First-principles data

γ-TiAl (P4/mmm) / DFT-PBE / single-crystal elastic constant C13: 84.25 GPa / single-crystal elastic constant C33: 170.3 GPa / single-crystal elastic constant C44: 112.2 GPa / ν_H: 0.244 / v_L (polycrystal): 7.349 km s⁻¹ / transverse sound velocity v_t of the polycrystalline aggregate: 4.274 km s⁻¹; vs measured: TiAl (γ, P4/mmm): Poisson's ratio = 0.238
CaCuO2 (P4/mmm), +1.2% biaxial strain in the (001) plane / DFT (LDA) / electronic DOS in a window of about ±0.2 eV centered on the Fermi energy: 0.180 states/eV per atom / mean magnitude of the group velocity on the Fermi surface: 6.550 10⁵ m/s / elastic strain energy: 4.598 meV/atom / mean in-plane stress (negative in compression): 6.018 GPa
PbSi4C7 (P-6) / PBE+D3(BJ) / D_calc: 4.152 g/cm3 / average nearest-neighbor distance: 1.697 Å / lattice parameter a: 5.336 Å / cell parameter along the c axis: 6.547 Å / mean distance between the lead site and the 3 closest atoms: 2.181 Å
4H-SnSe2 / GW (G0W0@LDA) / theoretical energy band gap: 0.5 eV; vs measured: SnSe2 (P-3m1): band gap = 1.05 eV (approximate value)
SrBiCuS3 (Cmcm) / HSEsol / theoretical min. direct gap: 2.442 eV
MgY4ScFe2 (R-3m) / optB88-vdW / electronic DOS in a window of about ±0.2 eV centered on the Fermi energy: 1.641 states/eV per atom / spin polarization near the Fermi level: -44.51 % / maximum atom-resolved spin moment: 2.228 μ_B
Co6AsP (C2) / PET-OMat-S (machine-learned potential) (remark: without LO-TO splitting) / highest-frequency Γ mode without LO–TO splitting: 391 cm-1
CdZn3O4 (P4mm) / PBE+D3(BJ) / mean atomic volume: 12 Å3/atom
Pt7NiGeSi7 (Pm) / r2SCAN+rVV10 / mean atomic volume: 15 Å3/atom
GeSi3O8 (C2) / rigid-ion Morse (force field) / K_0: 9 GPa
MnCo6Pt (P4/mmm), (100) biaxial strain, ε_∥ = +1.5%, ε_⊥ = 0 / DFT-r2SCAN (remark: doubtful: the average over energy may be far from the value at the Fermi level itself, and can even change the other way) / electronic DOS in a window of about ±0.2 eV centered on the Fermi energy: 0.823 states/eV per atom / spin polarization near the Fermi level: -64.86 %
Pb2HfZrO6 (P4/mmm), at 6 GPa / DFT-PBEsol / wavenumber of the lowest-lying optical phonon at the Brillouin zone centre (negative if imaginary): -128.4 cm-1
PdNb2Te6, isolated sheet, in-plane strain: +1.5%, biaxial / rev-vdW-DF2 / electronic DOS in a window of about ±0.2 eV centered on the Fermi energy: 0.305 states/eV per atom / elastic strain energy: 3.504 meV/atom / average in-plane stress (tensile positive): 0.914 N/m
vacancy-ordered double perovskite Cs2SnI6 / MACE-MPA-0+D3(BJ) (machine-learned potential) / K_0: 12 GPa
zinc-blende BP, -1% uniaxial strain parallel to [111] / PBE+D3(BJ) / mean atomic volume: 11 Å3/atom; vs measured: unstrained BP (F-43m): volume = 11.68 Å³/atom (diffraction)
Hg3ZnS2Se2 (Cm) / DFT (LDA) (remark: doubtful: it includes the strain energy of another functional's geometry) / enthalpy of formation: -0.3 eV atom⁻¹